ZrCu2In [Fm-3m] | AM05 | computed energy gap: 0.00 eV
K2PtBr4 [P4/mmm] | PBEsol | average electron effective mass: 0.67 mₑ
fcc La [Fm-3m], +1% biaxial strain in the (001) plane | r2SCAN | average volume per atom: 37.1 Å^3/atom [experiment: unstrained La (Fm-3m): volume 37.13 Å³/atom (diffraction)]
hexagonal WC [P-6m2] | r2SCAN | ρλ figure of merit for c-axis transport: 31.44 10⁻¹⁶ Ω m²
InAuPdSn [P3m1] | PBEsol | unit-cell parameter a: 4.194 Å | c-axis lattice parameter: 5.460 Å | crystallographic density Dx: 10.72 g/cc | ⟨dNN⟩: 2.732 Å
powellite (CaMoO4) | PET-OMAD-S (machine-learned potential) | G_VRH: 35.17 GPa | modulus of elasticity (Hill average): 92.19 GPa | c11: 140.9 GPa | c12: 66.16 GPa | c13: 49.28 GPa | c33: 124.1 GPa [experiment: shear modulus 40 GPa, Young's modulus 103 GPa, C11 144 GPa (powellite, single crystal, 298 K), C12 66.4 GPa (tetragonal, single crystal, 298 K), C13 44.6 GPa (single crystal), C33 127 GPa (powellite, single crystal, 298 K)]
B2 RuGa [Pm-3m] | PBEsol | K0: 227 GPa
NiAs-type NiBi | PBEsol | average volume per atom: 18.9 Å^3/atom